Compound & Symmetry & System & Theory & Result & observed \\
\hline
GaAlN$_{2}$ & P4/nmm, #129 & +3% shear deformation between [110] and [001] & DFT-LDA & calculated smallest direct gap 1.954 eV & - \\
InSbO$_{3}$ & R3m, #160 & under 1.5 GPa pressure & HSE & calculated smallest direct gap 4.922 eV & - \\
Sr2CuInO3Se & P4/nmm & - & HISS+SOC & calculated smallest direct gap 2.184 eV; harmonic average of the effective mass of holes over crystal directions 0.725 m_e & band gap = 1.88 eV (powder, diffuse reflectance) \\
Pb$_{4}$SSe$_{3}$ & R3m, #160 & - & HSEsol & calculated smallest direct gap 1.871 eV & - \\